DFT results

Task: estimate the r2SCAN result for antifluorite magnesium stannide (external pressure of 2 GPa).
Answer: average volume per atom 24.7 Å³/atom
Experimentally, Mg2Sn (Fm-3m) at ambient pressure has a volume of 25.80 Å³/atom (diffraction).

Q: What does r2SCAN give for Mo$_2$W (I4/mmm)?
A: The softest optical mode frequency at q = 0 (negative if unstable) is 161.3 cm-1.

Task: estimate the r2SCAN result for C$_2$Hf$_2$NNb (P3m1).
Answer: E$_{form}$ -1.23 eV per atom

Q: What does rigid-ion Morse (force field) give for layered alpha-lithium metaaluminate (-3% strain applied along the [0001] axis)?
A: The average volume per atom is 7.8 Å³/atom.
In the lab, unstrained LiAlO2 (P41212) shows a volume of 10.52 Å³/atom (diffraction).

Q: What does PET-OMAD-S (machine-learned potential) give for hexagonal lithium antimonide (P6$_3$/mmc) (remark: without LO-TO splitting)?
A: The top zone-centre optical mode is 424 cm-1.

Task: estimate the PBEsol result for NiAs-type SnCu (P63/mmc) (-2.4% biaxial strain in the (0001) plane).
Answer: density of states N(E) averaged over approximately E$_F$ ± 0.2 eV 0.314 states/eV per atom, average band velocity magnitude at E$_F$ 11.11 10⁵ m/s, orientationally averaged unscreened plasma frequency 8.281 eV, intraband plasma energy for polarisation parallel to the basal plane 8.648 eV, Drude plasma energy ħω_p along the c axis 7.493 eV and ρ × λ (directional average) 8.863 10⁻¹⁶ Ω m²

Task: estimate the PBEsol result for zircon-type YAsO4 (I41/amd).
Answer: Hill-averaged shear modulus G$_H$ 56.63 GPa, Young's modulus (Voigt–Reuss–Hill average) 149.3 GPa, single-crystal elastic constant C11 240.4 GPa, single-crystal elastic constant C12 43.35 GPa and single-crystal elastic constant C13 93.33 GPa

Task: estimate the PBEsol result for Lu (P63/mmc).
Answer: single-crystal elastic constant C13 23.95 GPa, single-crystal elastic constant C33 103.8 GPa, single-crystal elastic constant C44 34.06 GPa, VRH Poisson's ratio 0.218, longitudinal sound velocity v$_l$ (polycrystalline) 3.050 km s⁻¹ and v$_t$ (polycrystal) 1.833 km s⁻¹
As measured, it has a C13 of 28.1 GPa (hcp, single crystal, 147.4 K), a C33 of 83.35 GPa (hcp, single crystal, 77.2 K), a C44 of 27.74 GPa (hcp, single crystal, 147.4 K), a Poisson's ratio of 0.261 (298 K), a longitudinal speed of sound of 2.765 km/s (293 K) and a transverse speed of sound of 1.574 km/s (293 K).

Q: What does PBEsol give for Br$_4$CuK$_2$ (P4/mmm) (remark: without LO-TO splitting)?
A: The top zone-centre optical mode is 232 cm-1.

Task: estimate the HSE06 result for wurtzite zinc(II) sulfide.
Answer: theoretical band gap 3.56 eV
Experiment gives ZnS (P63mc) a band gap of 3.91 eV (2H, 2 K, gap at Gamma).

Task: estimate the PBE+D3(BJ) result for rock-salt barium sulphide (Fm$\bar{3}$m) (under biaxial strain of +2.4% in the (001) plane) (remark: without LO-TO splitting).
Answer: top zone-centre optical mode 165 cm-1
As measured, unstrained BaS (Fm-3m) has a highest zone-centre phonon of 150 cm⁻¹ (infrared reflection TO mode).

Q: What does PBEsol give for moissanite-6H (silicon carbide) (remark: without LO-TO splitting)?
A: The top zone-centre optical mode is 931 cm-1.
In experiments on SiC (3-layer polytype, F-43m), the highest zone-centre phonon is 795 cm⁻¹ (Raman).